DFT results

Calculations on orthorhombic Ba2Sr3Pt (Immm, #71) with r²SCAN yield a mass density of 3.994 g/cm3, a mean nearest-neighbour distance of 3.485 angstrom, a cell length a of 4.481 angstrom, a b of 6.001 angstrom, a c of 22.65 angstrom and an average distance from Pt to its 6 nearest neighbors of 3.011 angstrom.
Calculations on hexagonal ordered Ba0.5Ca0.5Si2 (P6/mmm, #191) (1 + 1 superlattice) with r²SCAN yield a mass density of 3.549 g/cm3, a mean nearest-neighbour distance of 2.679 angstrom, a cell length a of 4.073 angstrom, a c of 9.439 angstrom, an average distance from Ba to its 12 nearest neighbors of 3.467 angstrom and an average distance from Ca to its 12 nearest neighbors of 3.201 angstrom.
With r²SCAN, we obtain for tetragonal CeZrS4 (P4/mmm, #123) (1 + 1 superlattice) a mass density of 4.547 g/cm3, a mean nearest-neighbour distance of 2.742 angstrom, a cell length a of 4.513 angstrom, a c of 6.446 angstrom, an average distance from Ce to its 8 nearest neighbors of 2.822 angstrom and an average distance from Zr to its 8 nearest neighbors of 2.725 angstrom.
With r²SCAN, we obtain for trigonal ordered In0.5Ga0.5P (P3m1, #156) (1 + 1 superlattice) a mass density of 4.460 g/cm3, a mean nearest-neighbour distance of 2.413 angstrom, a cell length a of 4.000 angstrom, a c of 6.621 angstrom, an average distance from In to its 4 nearest neighbors of 2.515 angstrom and an average distance from Ga to its 4 nearest neighbors of 2.410 angstrom.
With r²SCAN, we obtain for CdZn2BiSb (P3m1) (3 + 3 superlattice) a mass density of 7.609 g/cm3, a mean nearest-neighbour distance of 2.817 angstrom, a cell length a of 4.358 angstrom, a c of 22.84 angstrom, an average distance from Bi to its 7 nearest neighbors of 2.961 angstrom and an average distance from Sb to its 7 nearest neighbors of 2.884 angstrom.
With PBEsol, we obtain for monoclinic KRbEu2O4 (P2/m, #10) (1 + 1 superlattice) a mass density of 5.985 g/cm3, a mean nearest-neighbour distance of 2.469 angstrom, a cell length a of 6.126 angstrom, a b of 3.537 angstrom, a c of 6.631 angstrom and a conventional unit cell angle β of 108.0 °.
Calculations on Nb2Ru4TiAl (P4/mmm) (2 + 2 superlattice) with r²SCAN yield a mass density of 9.297 g/cm3, a mean nearest-neighbour distance of 2.672 angstrom, a cell length a of 4.365 angstrom, a c of 12.47 angstrom, an average distance from Al to its 8 nearest neighbors of 2.677 angstrom and an average distance from Ti to its 8 nearest neighbors of 2.687 angstrom.
Calculations on cubic NaSrZnBi (F-43m, #216) with HSE06 yield a mass density of 5.319 g/cm3, a mean nearest-neighbour distance of 3.392 angstrom, a cell length a of 7.834 angstrom and an average distance from Zn to its 8 nearest neighbors of 3.392 angstrom.
With HSE06, we obtain for cubic Ba2CuAs (Fm-3m, #225) a mass density of 5.488 g/cm3, a mean nearest-neighbour distance of 3.437 angstrom, a cell length a of 7.937 angstrom and an average distance from Cu to its 8 nearest neighbors of 3.437 angstrom.
Calculations on rhombohedral Sc4AuCuAgCd (R3m, #160) (1 + 1 superlattice) with r²SCAN yield a mass density of 7.023 g/cm3, a mean nearest-neighbour distance of 2.855 angstrom, a cell length a of 4.797 angstrom, a c of 23.52 angstrom, an average distance from Ag to its 14 nearest neighbors of 3.150 angstrom and an average distance from Cu to its 14 nearest neighbors of 3.128 angstrom.
Calculations on trigonal ordered Hf0.5Ti0.5S2 (P-3m1, #164) (2 + 2 superlattice) with r2SCAN+D3(BJ) yield a mass density of 4.729 g/cm3, a mean nearest-neighbour distance of 2.482 angstrom, a cell length a of 3.528 angstrom, a c of 23.10 angstrom, an average distance from Hf to its 6 nearest neighbors of 2.518 angstrom and an average distance from Ti to its 6 nearest neighbors of 2.446 angstrom.
With r²SCAN, we obtain for tetragonal LaPtAuZn2 (P4/nmm, #129) a mass density of 11.00 g/cm3, a mean nearest-neighbour distance of 2.693 angstrom and an average distance from Au to its 4 nearest neighbors of 2.606 angstrom.
With r²SCAN, we obtain for tetragonal Li4AgAuSb2 (P-4m2, #115) (1 + 1 superlattice) a mass density of 6.725 g/cm3, a mean nearest-neighbour distance of 2.820 angstrom, a cell length a of 4.655 angstrom, a c of 6.565 angstrom, an average distance from Au to its 8 nearest neighbors of 2.823 angstrom and an average distance from Ag to its 8 nearest neighbors of 2.874 angstrom.
Calculations on B1 InSb with r²SCAN yield a mass density of 6.955 g/cm3, a mean nearest-neighbour distance of 3.045 angstrom, a cell length a of 6.091 angstrom and an average distance from Sb to its 6 nearest neighbors of 3.045 angstrom. Experimentally, InSb (cubic -43m, F-43m) has a density of 5770 kg/m³.
Calculations on Ca2Ni3CuGe2 (P3m1) with r²SCAN yield a mass density of 5.460 g/cm3, a mean nearest-neighbour distance of 2.484 angstrom, a cell length a of 4.072 angstrom, a c of 9.851 angstrom and an average distance from Ge to its 6 nearest neighbors of 2.388 angstrom.
With PBEsol, we obtain for anti-K2NiF4-type Ca4As2O a mass density of 3.505 g/cm3, a mean nearest-neighbour distance of 2.547 angstrom, a cell length a of 4.499 angstrom, a c of 15.27 angstrom and a mean nearest-neighbor distance d_NN(Ca) of 2.431 angstrom. When it is measured, a = 4.537 Å.